DFT results

With r2SCAN+D3(BJ), we obtain for BiAgSrSe₃ in P2₁/m, no. 11 a reciprocal of the direction-averaged inverse hole effective mass of 0.823 m_0.
With PBEsol, we obtain for VGe₃O₈ in Immm, no. 71 a cell volume per atom of 10 Å^3/atom.
Calculations on GaScN₂(010) in C2/m, no. 12 (6.2 Å film) with PET-OMAD-S (machine-learned potential) (remark: doubtful: the cells may differ in a second way, such as a distortion that only some of them made, so their differences needn't come from the stated change) yield an E_surf of 2.1 J/m².
With PET-OMat-S (machine-learned potential), we obtain for Hf2NbVN4 in Cm a heat of formation of -1.4 eV atom⁻¹.
Calculations on the Zn_Pt defect in Al₃Pt₂ in P3̄m1, no. 164 (3.57% Zn) with PBEsol yield an electronic DOS in a window of about ±0.4 eV centered on the Fermi energy of 0.179 states/eV per atom.
As measured, undoped As2Se3 (amorphous) has an optical gap of 1.8 eV (bulk glass). Calculations on the W_As defect (3-fold site) in arsenic triselenide in C2/m, no. 12 (1 in 12) with HSE06 yield a calculated largest energy gap near the Fermi level of 0.508 eV, a calculated gap between the highest occupied and lowest unoccupied levels of 0.508 eV, a total spin moment per cell of 3 Bohr magnetons and a maximum spin magnetic moment on a single atom of 1.793 Bohr magnetons.
Calculations on SnMgSr(001) in Pnma, no. 62 (8.7 Å film) with SevenNet-l3i5 (machine-learned potential) yield an E_surf of 0.5 J/m².
With PBEsol, we obtain for Mg4TiPt5 in P4/mmm (remark: without LO-TO splitting) a top zone-centre optical mode of 321 cm⁻¹.
Calculations on BaBF₅(100) in Pmn2₁, no. 31 (12.4 Å film) with r²SCAN yield a VBM depth below vacuum of 8.5 eV.
When RuZrSi (P-62m) is measured, the volume is 15.78 Å³/atom (diffraction). Calculations on RuZrSi in P2₁/m, no. 11 with PBEsol (remark: doubtful: it relaxed to a cell whose proportions differ from the given one's by over 8%) yield a cell volume per atom of 16 Å^3/atom.
With r²SCAN, we obtain for the neutral Mo_Ru defect (next to 6 Ru, 4 Ta and 4 W) in Ru₅MoW₂Ta₂ in P2/m, no. 10 (30-atom cell) a mean outward displacement of first-shell atoms from the defect site of 0.001 Å and a largest displacement of a host atom of 0.041 Å.
With r2SCAN+rVV10, we obtain for Co₂Se₂BrCl in P1̄, no. 2 a heat of formation of -0.6 eV atom⁻¹.
Calculations on ZnCoY₂ in Fm3̄m, no. 225 with HSE06 (remark: doubtful: it includes the strain energy of another functional's geometry) yield a heat of formation of -0.1 eV atom⁻¹.
With r2SCAN+SOC, we obtain for Zn₂CuY₃Mg₃(101̄0) in P6̄2m, no. 189 (12.8 Å film) (remark: doubtful: it includes the strain energy of another functional's geometry) an E_surf of 1.3 J/m².
With rMS-RPBEl, we obtain for the neutral V_Ru defect in Ru₂MoNb₃ in P4/mmm, no. 123 (24-atom cell, from the pure elements) a formation energy of 1.9 eV.
With r²SCAN, we obtain for the neutral Y_Zn defect in ZnSc₂Y in P4/mmm, no. 123 (32-atom cell, from the pure elements) a formation energy of 1.9 eV.
With HISS, we obtain for the (110) surface of SrMg2CrN4 in Pmn21 (8.8 Å film) an E_vac − E_CBM of 0.9 eV.
With r2SCAN+rVV10, we obtain for the In_Fe defect in FeRb₂Se₂O₆ in R3̄m, no. 166 (1 in 4) (remark: doubtful: it includes the strain energy of another functional's geometry) a substitution energy E_sub of 0.9 eV.
With r2SCAN+SOC, we obtain for the Au_W defect in ditungsten carbide in P3̄1m, no. 162 (1 in 18) an electronic DOS in a window of about ±0.4 eV centered on the Fermi energy of 0.451 states/eV per atom.
Calculations on Pb₈Sc₅Zr₃ in Cm, no. 8 with MS-B86bl yield an electronic DOS in a window of about ±0.4 eV centered on the Fermi energy of 0.583 states/eV per atom.
With SevenNet-l3i5 (machine-learned potential), we obtain for Sc2Zr3Zn2 in R3m a C44 of 16.63 GPa, a ν (Hill average) of 0.388, a speed of sound (longitudinal, polycrystalline) of 3.925 km/s, an isotropic aggregate V_S of 1.679 km/s and an elastic Debye temperature θ_D of 205.9 K.
Calculations on Cu₂Co in I4/mmm, no. 139 with r²SCAN yield a net magnetic moment μ of 0.6 μB/atom.
With N12, we obtain for In₄Ni₂MgCa(010) in Amm2, no. 38 (4.2 Å film) a work function Φ of 3.1 eV.
Calculations on AgSbH₅F in I4mm, no. 107 with HSEsol yield a calculated energy gap of 0.0 eV.
With HSE06, we obtain for a (100) film of Cs3Rb2I5 (about 8 Å thick ({211} on the underlying cubic axes), with K for the outermost Cs) a calculated energy gap of 3.7 eV.
Calculations on the (100) surface of CsSnSe3 in P-1 (17.7 Å film) with r²SCAN yield an E_surf of 0.2 J/m².
With r2SCAN+rVV10, we obtain for the neutral V_Ni defect in Al₅NiHf in P4/mmm, no. 123 (28-atom cell, from the pure elements) a formation energy of 2.3 eV.
With r²SCAN, we obtain for the (001) surface of Mg2La8In in C2/m (7.6 Å film) a work function Φ of 2.9 eV.
Calculations on the neutral P_In defect (site 2 of 2) in Ga₂In₄P₃Sb₃ in C2, no. 5 (24-atom cell) with r²SCAN yield a mean outward displacement of first-shell atoms from the defect site of -0.085 Å and a largest displacement of a host atom of 0.239 Å.
Calculations on the B_C defect (site 3 of 3) in HgKC₃N₃S₃ in P2₁/m, no. 11 (1 in 12) with LDA (remark: doubtful) yield a total spin moment per cell of 0.000 Bohr magnetons and a maximum spin magnetic moment on a single atom of 0.000 Bohr magnetons.
With HISS, we obtain for the Bi_Nb defect in NbHf₃N₄ in R3̄m, no. 166 (1 in 4) an electronic DOS in a window of about ±0.4 eV centered on the Fermi energy of 0.248 states/eV per atom.
Calculations on CdNaRbO₂(001) in C2/c, no. 15 (4.8 Å film) with HSE12s (remark: doubtful: it includes the strain energy of another functional's geometry) yield an E_surf of 0.4 J/m².